Computed values

optB88-vdW predicts that Rb2AuAgSe2 [C2/m] has a V/N of 36.0 Å³ per atom.
PBEsol gives GaN an isotropic shear modulus μ (Hill approximation) of 108.2 GPa, an E_Hill of 272.4 GPa, a C11 of 346.1 GPa, a C12 of 127.3 GPa and a C13 of 91.64 GPa. Experimentally, GaN (P63mc) has a shear modulus of 118 GPa, a Young's modulus of 294 GPa, a C11 of 390 GPa (single crystal, 300 K), a C12 of 145 GPa (wurtzite) and a C13 of 106 GPa (wurtzite, single crystal, bulk).